Calculated properties

crystal & space group & case & method & volume [Å³ per atom] & measured \\
\hline
MgPd2O3 & Immm & - & PET-OMat-S (machine-learned potential) & 11.0 & - \\
ZrPtGa2 & Cmcm & - & DFT-HSE06 & 16.8 & - \\
Co3Si & P63/mmc & +3% biaxial strain in the (10-10) plane & DFT-r2SCAN & 10.5 & - \\
hexagonal YPt$_{2}$Al$_{3}$ & P6/mmm, hexagonal & - & DFT-PBEsol & 17.2 & - \\
trigonal Sn$_{2}$Pb$_{5}$Si & P3m1, trigonal & - & PET-OMat-S (machine-learned potential) & 38.4 & - \\
tetragonal zinc molybdate & I4$_{1}$/a, tetragonal & - & DFT-PBEsol & 11.1 & ZnMoO4 (P-1): volume 14.27 Å³/atom (diffraction) \\
trigonal Sc$_{2}$GaAlN$_{4}$ & P3m1, trigonal & - & DFT-PBEsol & 12.5 & - \\
In5PSb4 & I-4 & - & DFT-HSE06 & 32.9 & - \\
orthorhombic TaV$_{3}$CN & Imm2, orthorhombic & - & DFT-r2SCAN & 11.8 & - \\
AgTlGeH6 & P312 & - & BLYP & 14.5 & - \\
hexagonal NaScO$_{2}$ & P6$_{3}$/mmc, hexagonal & - & SCAN & 11.7 & NaScO2 (R-3m): volume 11.77 Å³/atom (diffraction) \\
orthorhombic TaW$_{3}$ & Immm, orthorhombic & - & DFT-PBEsol & 16.1 & - \\
trigonal SrAg$_{2}$Te$_{2}$ & P$\bar{3}$m1, trigonal & - & WC & 27.9 & - \\
rhombohedral PbSnTe$_{2}$ & R3m, rhombohedral & +2.4% uniaxial strain along [1-100] & r²SCAN+rVV10 & 34.4 & - \\
cubic ZrPtNi$_{4}$ & F$\bar{4}$3m, cubic & at 5 GPa & HSE03 & 12.4 & - \\
tetragonal LuScO$_{2}$S & P4mm, tetragonal & - & WC & 16.3 & - \\